Simulation summary

Hg$_{2}$GeSe$_{4}$ (I-4), +1% biaxial strain in the (100) plane by HSE06@PBE -> calculated smallest valence-to-conduction band gap at the same k-point 1.150 eV [observed: unstrained Hg2GeSe4 (low-temperature tetragonal, I-4): band gap = 1.17 eV]
La$_{2}$PbTiO$_{6}$ (R-3), +3.6% biaxial strain in the (0001) plane by LDA -> calculated smallest valence-to-conduction band gap at the same k-point 1.964 eV
Sn$_{3}$ZnO$_{4}$ (Pmm2), +3% biaxial strain in the (001) plane, other dimensions held by PBE0@PBE -> calculated smallest valence-to-conduction band gap at the same k-point 3.246 eV
low quartz (SiO$_{2}$), +3% biaxial strain in the (0001) plane, other dimensions held by HSE -> calculated smallest valence-to-conduction band gap at the same k-point 7.527 eV [observed: unstrained SiO2 (P42/mnm): optical gap = 8.75 eV (single crystal, 290 K, optical absorption threshold)]
ordered W$_{0.5}$Mo$_{0.5}$S$_{0.75}$Se$_{1.25}$ (P3m1), +1.5% biaxial strain in the (0001) plane by optB88-vdW -> calculated smallest valence-to-conduction band gap at the same k-point 1.000 eV
ordered W$_{0.75}$Mo$_{0.25}$SeTe (Pmm2), +1.5% biaxial strain in the (010) plane by PBE0@PBE -> calculated smallest valence-to-conduction band gap at the same k-point 1.913 eV
CdZn3S2Te2 (Cmm2), +1% uniaxial strain along [001] by rSCAN -> calculated smallest valence-to-conduction band gap at the same k-point 1.114 eV
ordered Mg$_{0.5}$Zn$_{0.5}$O (R3m), -0.8% biaxial strain in the (0001) plane by GLLB-SC -> calculated smallest valence-to-conduction band gap at the same k-point 3.873 eV [observed: Mg0.5Zn0.5O (alloy, P63mc): band gap = 4.5 eV (film)]
YLuO$_{3}$ (R-3c) by HSE06+D3(BJ)-ATM -> calculated smallest valence-to-conduction band gap at the same k-point 4.925 eV
ordered Zr$_{1.5}$Ti$_{0.5}$O$_{3}$Se (Pm), at 12 GPa by HSE -> calculated smallest valence-to-conduction band gap at the same k-point 2.169 eV
NaSr$_{2}$SiI (P4mm) by HSE -> calculated smallest valence-to-conduction band gap at the same k-point 0.282 eV
ZrSiO$_{4}$ (Pmn2$_{1}$) by GGA-PBEsol -> calculated smallest valence-to-conduction band gap at the same k-point 2.507 eV
ordered In$_{0.5}$Ga$_{0.25}$Al$_{0.25}$N (Cm), +2% biaxial strain in the (001) plane by GGA-PBE -> calculated smallest valence-to-conduction band gap at the same k-point 0.692 eV
zinc-blende AlAs by HSE06@PBE -> calculated smallest valence-to-conduction band gap at the same k-point 2.793 eV [observed: smallest direct gap = 2.9 eV (300 K)]
PdSeS (P21/c), -1% uniaxial strain along [001] by r²SCAN+rVV10 (remark: doubtful: the gap is so narrow that the bands may be crossed or inverted) -> calculated smallest valence-to-conduction band gap at the same k-point 0.888 eV [observed: unstrained PdSeS (alloy, Pbca): band gap = 0.65 eV]
ordered GeS$_{0.25}$Se$_{0.75}$ (Pm) by HSE -> calculated smallest valence-to-conduction band gap at the same k-point 1.585 eV
Al3P2As (Imm2), +2% uniaxial strain along [001] by HSE06@PBE -> calculated smallest valence-to-conduction band gap at the same k-point 2.280 eV
ordered AlSe$_{0.5}$S$_{0.5}$, freestanding sheet by HSE06@PBE -> calculated smallest valence-to-conduction band gap at the same k-point 3.543 eV
BeZnSnGeP4 (I-4), +0.75% shear strain between [001] and [110] by HSE06@PBE -> calculated smallest valence-to-conduction band gap at the same k-point 1.878 eV
ordered ZnSe$_{0.8}$Te$_{0.2}$ (I-4m2) by PBEsol+D3(BJ) -> calculated smallest valence-to-conduction band gap at the same k-point 1.105 eV
PbMgSSe (P3m1), at 2 GPa by HSE06@PBE -> calculated smallest valence-to-conduction band gap at the same k-point 1.713 eV
Sc2BiAlO6 (R3) by GGA-PBE -> calculated smallest valence-to-conduction band gap at the same k-point 2.836 eV
ordered In$_{0.25}$Ga$_{0.25}$Al$_{0.5}$N (P3m1), -1% uniaxial strain along [1-100] by LDA -> calculated smallest valence-to-conduction band gap at the same k-point 1.361 eV
YAlO$_{3}$ (Imma) by HSE06@PBE -> calculated smallest valence-to-conduction band gap at the same k-point 6.299 eV
ordered WS$_{1.5}$Se$_{0.5}$ (Cm), -1% uniaxial strain along [010] by HSE06@PBE -> calculated smallest valence-to-conduction band gap at the same k-point 1.982 eV
Mg3ZnO4 (R-3m), +1% uniaxial strain along [11-20] by GGA-PBE -> calculated smallest valence-to-conduction band gap at the same k-point 3.095 eV
ordered Ga$_{0.25}$Al$_{0.75}$P$_{0.5}$As$_{0.5}$ (P3m1) by GGA-PBEsol -> calculated smallest valence-to-conduction band gap at the same k-point 1.302 eV
3C-SiC (F-43m), +3% biaxial strain in the (111) plane, other dimensions held by GGA-PBEsol -> calculated smallest valence-to-conduction band gap at the same k-point 4.188 eV [observed: unstrained SiC (3C, F-43m): smallest direct gap = 6.0 eV (298 K)]
ZnTiI6 (R-3) by GGA-PBEsol -> calculated smallest valence-to-conduction band gap at the same k-point 0.515 eV
Ge$_{2}$N$_{2}$O (Cmc2$_{1}$), +1% biaxial strain in the (001) plane by PW91 -> calculated smallest valence-to-conduction band gap at the same k-point 2.435 eV
orthorhombic perovskite BaTiO$_{3}$ by GW (G0W0 from PBE) -> calculated smallest valence-to-conduction band gap at the same k-point 3.903 eV [observed: BaTiO3 (tetragonal, P4mm): smallest direct gap = 3.13 eV (single crystal, 298 K, from k^2 extrapolation, optical absorption edge)]
ordered RbTa$_{0.5}$Nb$_{0.5}$O$_{3}$ (Fm-3m) by GGA-PBEsol -> calculated smallest valence-to-conduction band gap at the same k-point 1.693 eV